At the HSE06 level, Ag₃Cd₂ [Immm, orthorhombic] (uniaxial strain ε = -4.5% along [001]) shows a frequency of the lowest Γ-point optical mode (negative values denote imaginary frequencies) of 41.08 1/cm.
At the LDA level, Al₅Pt₄Ni [P4/mmm, tetragonal] (remark: doubtful: it includes the strain energy of another functional's geometry) shows a ΔE_f of -0.9 eV per atom.
According to HISS, Ga₂LuGe₂ [I4/mmm, tetragonal] has a computed VBM–CBM gap of 0.0 eV.
According to MACE-MPA-0 (machine-learned potential), GaAgCl₄ [I4̄, tetragonal] has a bulk modulus B of 5 GPa.
At the AM05 level, HfCu3Se4 [P-43m] shows a V/N of 23 Å³/atom.
At the PBEsol level, Ta₃N₅ [Cmcm, orthorhombic] ((010) biaxial strain, ε = +1.5%) shows a V/N of 13 Å³/atom. As measured, unstrained Ta3N5 (Cmcm) has a volume of 12.73 Å³/atom (diffraction).
According to PBEsol, wolframite-type NbInO₄ (at p = 8 GPa) has a V/N of 12 Å³/atom. As measured, NbInO4 (P2/c) at ambient pressure has a volume of 11.96 Å³/atom (diffraction).
According to PBEsol, MgHg2ZnSe4 [R3m] has a V/N of 26 Å³/atom.